1. Be4Te3O [P-43m]: PBEsol G_H 47.98 GPa, E_Hill 119.4 GPa, max. Γ phonon freq. (computed cell) 553.8 cm-1, BeTe–BeO mixing energy (F4̄3m endmembers as reference) 383.6 meV/atom, Hill-averaged Poisson ratio 0.244, polycrystalline longitudinal sound velocity 5.208 km/s
2. trigonal Al₄N₃Sb [P3m1, trigonal], at a pressure of 3 GPa: PBEsol average volume per atom 14 Å³/atom
3. cubic TiNH [F4̄3m, cubic], [001], [110] shear strain component = +1.5%: LDA lowest optical phonon frequency at Γ (imaginary shown as negative) 148.7 cm-1
4. orthorhombic Ga₂S₃ [Imm2, orthorhombic], +0.5% biaxial strain parallel to (001): PBEsol average volume per atom 21 Å³/atom; vs lab value: unstrained Ga2S3 (Cc): volume 21.34 Å³/atom (294 K, diffraction)
5. monoclinic Ru₂W₂CN [Pm, monoclinic]: r2SCAN+SOC E_f 0.1 eV/atom
6. α-GeTe [R3m, rhombohedral]: PBEsol average volume per atom 26 Å³/atom; vs lab value: GeTe (Fm-3m): volume 27.27 Å³/atom (diffraction)
7. PdPtZn10 [C2/m]: HSE06 (remark: without LO-TO splitting) top zone-centre optical mode 207 cm-1
8. monoclinic Pb₂Hf [P2₁/m, monoclinic]: r2SCAN average DOS within approximately ±0.4 eV of the Fermi level 0.420 states/eV per atom, max. Γ phonon freq. (computed cell) 138.7 cm-1
9. orthorhombic Sn₂Cs₂Cl₅I [Amm2, orthorhombic], +1% biaxial strain parallel to (001): M06-2X theoretical energy gap 4.3 eV
10. cubic Cu₂YLa [Fm3̄m, cubic]: PBEsol (remark: without LO-TO splitting) top zone-centre optical mode 130 cm-1
11. tetragonal Mg₂NF [I4₁/amd, tetragonal], at a pressure of 5 GPa: PET-OMat-S+D3(BJ) (machine-learned potential) average volume per atom 10 Å³/atom; vs lab value: Mg2NF (I41/amd) at ambient pressure: volume 11.00 Å³/atom (diffraction)
12. tetragonal Ga₂Mn₂YC [P4/mmm, tetragonal], [100] axis strained uniaxially by -2%: PBEsol (remark: without LO-TO splitting) top zone-centre optical mode 673 cm-1
13. orthorhombic AlGa₃P₃Sb [Amm2, orthorhombic]: MACE-MPA-0 (machine-learned potential) θ_D^el 347.1 K
14. Sc3VO4Cl4 [Fmm2]: LDA magnetization M 0.2 μB per atom
15. β-Nb₂N [P3̄1m, trigonal]: HSE06 average DOS within approximately ±0.2 eV of the Fermi level 0.299 states/eV per atom
16. V3MoO6 [R3]: r2SCAN (remark: doubtful) E_f -2.4 eV/atom